| Crystal | Symmetry | Functional | Remark | Energy of formation [eV/atom] | lab value |
|---|---|---|---|---|---|
| zircon-type BTaO$_4$ | - | DFT (PBE) | doubtful: it includes the strain energy of another functional's geometry | -2.70 | - |
| ordered Zn$_{0.25}$Cd$_{0.75}$O | Pm$\bar{3}$m, cubic | DFT (PBE) | - | -1.02 | - |
| In$_2$Al$_2$PAs$_3$ | Amm2, orthorhombic | PW91 | - | -0.39 | - |
| NbTaO$_5$ | Pmc2$_1$, orthorhombic | WC | doubtful: it includes the strain energy of another functional's geometry | -2.70 | - |
| GaIn$_2$Sb$_3$ | P3m1, trigonal | DFT (PBE) | doubtful: it includes the strain energy of another functional's geometry | -0.11 | - |
| AlIn$_2$YO$_6$ | R3, rhombohedral | r2SCAN meta-GGA | - | -2.67 | - |
| GaAlTi$_2$O$_6$ | R3, rhombohedral | SevenNet-0 (machine-learned potential) | - | -2.60 | - |
| scheelite-type silver perrhenate | - | DFT (PBEsol) | - | -1.27 | formation enthalpy -736.4 kJ/mol |